## Ba2Ir3Pt (C2/c)
PBEsol results
remark: doubtful
relative energy vs. R-3m ordering: 1.672 meV/atom

## ordered Cs₂KSb₀.₅P₀.₅ (No. 187), +2% strain along the [0001] axis, no transverse cell relaxation
HSE06 results
theoretical electronic band gap: 0.7 eV

## FeP2S4 (C2/m)
PBEsol results
formation energy: -0.1 eV per atom

## CoMn₃Nb₂ (No. 166)
MACE-MPA-0 (machine-learned potential) results
remark: without LO-TO splitting
highest Γ-point phonon frequency: 228 cm^-1

## TiPbAs₂O₈ (No. 12), lattice parameters set to BaTiAs₂O₈ values
PBEsol results
theoretical smallest direct gap: 2.415 eV

## BiSbSeTe₂ (No. 5), at 1 GPa
AM05 results
theoretical electronic band gap: 0.0 eV

## Mo₃HfN₄ (No. 12), uniaxial strain ∥ [001]: -3%
vdW-DF-cx results
electronic DOS in a window of about ±0.2 eV centered on the Fermi energy: 0.353 states/eV per atom

## L12 Pd₃V, ε_biax = +1% in the (001) plane, all other strains zero
WC results
electronic DOS in a window of about ±0.2 eV centered on the Fermi energy: 1.236 states/eV per atom
spin polarization ratio near the Fermi energy: 87.80 %
maximum site-projected spin moment: 1.380 μ_B

## fct PtCo
PET-OMat-S (machine-learned potential) results
cell volume per atom: 13 Å^3/atom
measured: volume = 13.34 Å³/atom (diffraction)

## stannite ZnAg₂GeS₄
HSEsol results
theoretical smallest direct gap: 1.622 eV
measured: band gap = 2.5 eV (tetragonal)

## Al₂Fe₂Si (No. 164)
mBEEF results
cell volume per atom: 13 Å^3/atom

## CrAu3 (Pm-3m)
PBEsol results
frequency of the lowest Γ-point optical mode (negative values denote imaginary frequencies): 87.14 cm^-1

## Fe₂CuSe₄ (No. 12)
r2SCAN results
electronic DOS in a window of about ±0.2 eV centered on the Fermi energy: 0.606 states/eV per atom
spin polarization ratio near the Fermi energy: 22.65 %
maximum site-projected spin moment: 2.949 μ_B

## AgTaHf (No. 129)
LDA results
electronic DOS in a window of about ±0.2 eV centered on the Fermi energy: 0.842 states/eV per atom

## ZrSi (No. 65)
LAK results
cell volume per atom: 19 Å^3/atom
measured: ZrSi (Cmcm): volume = 17.49 Å³/atom (diffraction)

## P2S2Se (R-3m)
rev-vdW-DF2 results
theoretical electronic band gap: 0.4 eV